Simulation summary

Crystal & Space group & System & Method & Remark & Result & experiment \\
\hline
Br2 Cl1 Cs1 Sc1 & P4/mmm, No. 123 & - & DFT (PBEsol) & - & bulk modulus K 34 GPa & - \\
YTaBr8 & P2 & - & DFT (LDA) & doubtful & hole conductivity effective mass (directional harmonic mean) 1.475 m_0 & - \\
Cd1 Mg1 O3 Zn1 & Cm, No. 8 & - & r2SCAN+D3(BJ) & doubtful: it includes the strain energy of another functional's geometry & heat of formation -1.89 eV per atom & - \\
Hf2 O9 Pb3 Zr1 & Cm, No. 8 & - & DFT (PBEsol) & - & heat of formation -2.56 eV per atom & - \\
Ge5 Si2 Sn1 & P3m1, No. 156 & neutral Ge-site vacancy (V$_{Ge}$) (next to 3 Si and 1 Sn), 32 atoms/cell & DFT (PBEsol) & - & density of electronic states g(E) within roughly 0.4 eV on either side of the Fermi level 0.232 states/eV per atom & - \\
zinc-blende GaAs & - & (110) surface plane, slab thickness = 22.4 Å & HSE06@PBE & - & E$_{vac}$ − E$_{VBM}$ 5.24 eV & ionisation energy 5.47 eV (single crystal, (110) face, cleaved surface, photoelectric yield spectra) \\
scheelite-type SrMoO4 & I41/a & (001) surface, 12.2 Å film & DFT (r2SCAN) & - & computed E$_g$ (direct) 4.087 eV & - \\
MnVN2 & R-3m & (11-20) surface, 7.2 Å film & revPBE & - & magnetic moment per atom 0.80 μ_B/atom & - \\
chalcopyrite ZnGeP2 & I-42d & neutral Zn vacancy, 32-atom cell & DFT (PBE) & - & average outward movement of the atoms coordinating the defect site -0.157 Å; largest host-atom relaxation distance 0.165 Å & - \\
C1 Hf2 N1 & Pmmn, No. 59 & (010) surface plane, slab thickness = 9.2 Å & DFT (r2SCAN) & - & computed energy gap 0.00 eV & - \\
Ge1 N4 Sn2 & I$\bar{4}$2d, No. 122 & - & MACE-MPA-0 (machine-learned potential) & - & mean atomic volume 13.9 Å³/atom & - \\
Fe2CoPd & P4/mmm & (110) surface, 5.8 Å film & DFT (PBE) & - & density of electronic states g(E) within roughly 0.2 eV on either side of the Fermi level 0.699 states/eV per atom; maximum site-projected spin moment 3.007 Bohr magnetons & - \\
Al6 Cu2 Ru1 & P$\bar{3}$m1, No. 164 & neutral Al on the Cu site (Al$_{Cu}$), 36 atoms/cell & DFT (PBEsol) & - & average outward movement of the atoms coordinating the defect site 0.136 Å; largest host-atom relaxation distance 0.230 Å & - \\
Nb1 O8 V3 & Pmm2, No. 25 & N substituting for O (N$_{O}$) (site 1 of 6), 6.25% N-doped & DFT (PBEsol) & - & cell length a 3.866 Å; unit cell dimension b 5.987 Å; lattice parameter c 8.502 Å; average bond length at the dopant site (3 nearest neighbors) 1.867 Å; volumetric strain based on volume per atom -0.881 % & - \\
SnGeBi4Se8 & - & sheet & DFT (PBEsol) & doubtful & WF 5.52 eV & - \\
GdScO3 & Pnma & - & DFT (PBEsol) & - & cell length a 5.716 Å; unit cell dimension b 7.900 Å; lattice parameter c 5.446 Å; volumetric mass density 6.758 g/cm^3; average distance from each atom to its closest neighbor 2.115 Å; minimum distance between any two atoms 2.074 Å & a = 5.481, c = 7.929 Å (orthorhombic perovskite, Pbnm setting, on the paper's own axes), density 6.638 g/cm³ (perovskite, from unit-cell volume) \\
H2FeO2 & P-3m1 & sheet, 5 layers & rev-vdW-DF2 & doubtful & cleavage energy 2.51 J/m2 & - \\
CsCl-type CsH & - & - & PET-MAD-S 1.6 (machine-learned potential) & - & heat of formation -0.23 eV per atom & CsH (fcc, Fm-3m): formation enthalpy -54.21 kJ/mol \\
zircon-type BTaO$_4$ & - & (110) surface plane, slab thickness = 4.4 Å & DFT (PBEsol) & - & electron affinity 4.98 eV & - \\
Be1 P2 Sn1 & I$\bar{4}$2d, No. 122 & (110) surface plane, slab thickness = 9.5 Å & BLYP & - & electron affinity 4.46 eV & - \\
As1 Cd1 P1 Sn1 & R3m, No. 160 & (11$\bar{2}$0) surface plane, slab thickness = 4.2 Å & DFT (PBEsol) & - & computed E$_g$ (direct) 1.287 eV & - \\
La1 Pt2 Zn1 & P6$_3$/mmc, No. 194 & In substituting for Zn (In$_{Zn}$) (site 1 of 3), site fraction 1/6 & DFT (PBEsol) & - & substitution energy 0.41 eV & - \\
Ga2 P1 Sb1 & Pmn2$_1$, No. 31 & (100) surface plane, slab thickness = 4.1 Å & PBE+D3(BJ) & doubtful: it includes the strain energy of another functional's geometry & surface energy 0.58 J/m2 & - \\
Pb5 S1 Se4 & C2/m, No. 12 & Ga substituting for Pb (Ga$_{Pb}$) (site 1 of 3), site fraction 1/15 & DFT (r2SCAN) & - & computed maximum gap around the Fermi energy 0.349 eV; computed E$_{LUMO}$ − E$_{HOMO}$ 0.000 eV & - \\